Q: What does r²SCAN give for rutile-type chromium dioxide (remark: not the ground state)?
A: The total magnetic moment per atom is 0.00 μ_B/atom.
Measurements on CrO2 (P42/mnm) find a saturation moment per atom of 0.667 μB (0 K).

Q: What does PET-OMat-S (machine-learned potential) give for Co2Ir (P3m1) (-1% biaxial strain in the (0001) plane)?
A: The strain-induced change in total energy is 3.536 meV atom⁻¹ and the half-trace of the in-plane stress tensor (compression negative) is -4.632 GPa.

Task: estimate the GGA-PBEsol result for Ag4TeO5 (P-1) (-1% biaxial strain in the (010) plane).
Answer: longest Ag–neighbour distance in the first coordination sphere 2.630 Å and out-of-plane strain normal to (010) 1.293 %

Task: estimate the GGA-PBEsol result for HfZrGeSnO8 (I-4).
Answer: formation enthalpy -2.61 eV per atom

Q: What does GGA-PBE give for Ga7As6Sb (R3m)?
A: The calculated band gap is 0.00 eV.

Task: estimate the GFN1-xTB (tight binding) result for SnSi2Ge3 (P3m1) (remark: without LO-TO splitting).
Answer: highest Γ-point phonon frequency 346 cm⁻¹

Q: What does DFT-LDA give for rocksalt tin telluride?
A: The volume per atom is 30.8 A^3/atom.
Experimentally, it has a volume of 31.11 Å³/atom (diffraction).

Q: What does MACE-MPA-0+D3(BJ) (machine-learned potential) give for SnZrSr2O6 (Fm-3m)?
A: The volume per atom is 14.0 A^3/atom.

Task: estimate the GGA-PBE result for HfAl2PbO6 (P4/mmm).
Answer: bulk modulus K 193 GPa

Q: What does GGA-PBE give for Al8Mn4La (I4/mmm)?
A: The formation enthalpy is -0.31 eV per atom.

Q: What does r²SCAN give for PtSe (P42/mmc)?
A: The bulk modulus K is 118 GPa.

Q: What does GGA-PBE give for CdBa3Sb2O9 (P-3m1)?
A: The volume per atom is 14.9 A^3/atom.

Q: What does DFT-LDA give for MnAgAl2 (P4/mmm)?
A: The density of states N(E) averaged over approximately E_F ± 0.2 eV is 0.496 states/eV per atom, the mean carrier speed at the Fermi energy is 4.005 10⁵ m/s, the spin polarisation of the electronic states near the Fermi level is -22.60 % and the highest spin moment of any atom is 2.066 μ_B.

Task: estimate the GW (G0W0@PBE) result for rutile TiO2 (P42/mnm).
Answer: calculated smallest valence-to-conduction band gap at the same k-point 3.253 eV
Measurements on TiO2 (P42/mnm) find a smallest direct gap of 3.2 eV (rutile).

Task: estimate the PET-OMat-S+D3(BJ) (machine-learned potential) result for SiSe2 (P3121) (+1% biaxial strain in the (0001) plane, other dimensions held).
Answer: lowest optical phonon frequency at Γ (imaginary shown as negative) 39.04 cm⁻¹

Q: What does r2SCAN+D3(BJ) give for InGa3Se3S (P3m1) (-1% biaxial strain in the (0001) plane)?
A: The calculated smallest valence-to-conduction band gap at the same k-point is 1.333 eV.